First-principles data

| formula | symmetry | method | volume [Å³ per atom] | measured |
|---|---|---|---|---|
| KSi2P3 | C2/c, No. 15 | LDA | 21.5 | volume 22.44 Å³/atom (296 K, diffraction) |
| matlockite-type BiOI | - | r²SCAN | 25.7 | volume 24.34 Å³/atom (295 K, diffraction) |